First-principles data

| Formula | Symmetry | System | Theory | Remark | Net moment [μB/atom] | observed |
|---|---|---|---|---|---|---|
| NiCo₇ | Pmm2 | -1.5% biaxial strain in the (001) plane | PBEsol | - | 1.44 | - |
| RhFeO3 | Pnma | - | r2SCAN | - | 0.00 | - |
| NiCoFe₂B₄ | Pm | +1.2% shear strain between [100] and [010] | PBEsol | - | 0.14 | - |
| CoNiSr₂O₆ | P4/mmm | -3.6% biaxial strain in the (100) plane | PBE | - | 0.38 | - |
| Re4SSeTe6 | P3m1 | - | HSE06 | doubtful | 0.25 | - |
| GaFe₂Sb | P2₁ | - | PBEsol | - | 0.61 | - |
| Cu2CdSnO4 | P-3m1 | at 20 GPa | PBEsol | - | 0.06 | - |
| NaVO2 | C2/m | +2.4% biaxial strain in the (100) plane, other dimensions held | r2SCAN+rVV10 | - | 0.00 | - |
| GaCuO₂ | P3m1 | +1% biaxial strain in the (0001) plane, other dimensions held | LDA | - | 0.00 | - |
| MnSiSb2 | P3m1 | +3% biaxial strain in the (0001) plane, other dimensions held | PBEsol | - | 0.91 | - |
| SnRuSr₂O₆ | C2/m | - | LDA | - | 0.20 | - |
| CrH₂ | Fm3̄m | - | r2SCAN | not the ground state; doubtful | 1.01 | - |
| HfTi₂BaO₆ | R32 | - | PBE | - | 0.17 | - |
| CuF₂ | - | two-dimensional structure, +2.4% biaxial strain in its plane | RPBE+D3 | - | 0.33 | - |
| Na4Tl2Fe3O6 | C2/c | - | PBE+U | - | 0.00 | - |
| Heusler Ni2MnSn | Fm-3m | +0.8% biaxial strain in the (111) plane | BLYP | - | 0.99 | unstrained Ni2MnSn (Fm-3m): saturation moment per atom = 1.012 μB (saturation magnetisation) |